First-principles data

Tc₂NiO₈(001) in No. 12; r2SCAN+rVV10; semilocal ionisation energy 8.22 eV; semilocal electron affinity 5.69 eV
Pd2Pt2Cu in P-3m1; r²SCAN; density 15.27 g/cm³; energy above competing phases 73 meV/atom; cohesive energy 4.72 eV/atom; states at Fermi level 1.25 per eV per atom
Ca7ZnMn8Te8O48 in P312; r2SCAN+U (remark: the magnetic order is undecided); magnetic moment 0.0 μB per atom
Cd₂Pd₅Y in No. 139; r²SCAN; shear modulus 47 GPa; Young's modulus 125 GPa
W₂TaRbSe₆ in No. 193; r2SCAN+rVV10; shear modulus 24 GPa; Young's modulus 61 GPa
LiRhCdSn in F-43m; r2SCAN+rVV10; density 8.59 g/cm³; energy above competing phases 2 meV/atom; cohesive energy 3.48 eV/atom; states at Fermi level 0.36 per eV per atom
AlCo₄Ge₃ in No. 146; r2SCAN, from the Fermi surface; mean plasma frequency 2.69 eV
CmBN₂ in No. 167; r²SCAN; bulk modulus 157 GPa
CsNaLiSb in Pmn21; r2SCAN+rVV10; shear modulus 8 GPa; Young's modulus 21 GPa
Gd₃KS₄F₂ in No. 164; PBEsol ΔSCF, scaled to measurement; estimated energy of Ce³⁺'s lowest 4f-5d absorption 2.71 eV
AgIr₂P₂Cl in No. 139; r²SCAN; shear modulus 35 GPa; Young's modulus 93 GPa
AlCu₂Er₆(121) in No. 71; r²SCAN; surface energy 1.3 J/m²
MoNiPd in Pmmn, neutral Ni vacancy, Ni-rich; r²SCAN; formation energy 2.1 eV
Mn13Si2 in P-1; r²SCAN; density 6.50 g/cm³; energy above competing phases 80 meV/atom; cohesive energy 3.49 eV/atom; states at Fermi level 0.64 per eV per atom
Al₄Fe₅Mn in No. 47; r²SCAN; largest atomic moment 3.49 μB; magnetisation 0.00 T; size of the spin polarisation at Fermi level 0.00 %
Fe₂NiAsTe₂ in No. 63; r²SCAN; magnetic moment 0.0 μB per atom
Zn₄Ni₈Ca(100) in No. 139, spin-unpolarized; r²SCAN; surface energy 1.6 J/m²
AlInO₃ in No. 148; evGW0; calculated band gap 5.3 eV
spinel In₂MgS₄; r2SCAN+rVV10; density 4.08 g/cm³; energy above competing phases -10 meV/atom; cohesive energy 3.82 eV/atom; vs expt.: density 4.132 g/cm³ (spinel, X-ray density)
AuTa₂B(010) in No. 63; r²SCAN; adsorption energy of whole H2O in r2SCAN -0.34 eV
Hg₂Hf₃C₂ in No. 166; r²SCAN; magnetic moment 0.0 μB per atom
MoO₃ in No. 18; r²SCAN; shear modulus 35 GPa; Young's modulus 83 GPa
Zn₂Mg₄As₂Te₃ in No. 194; HSE06; calculated least direct gap 1.68 eV
MgLa₂O₄ in No. 55; HSE06; magnetic moment 0.0 μB per atom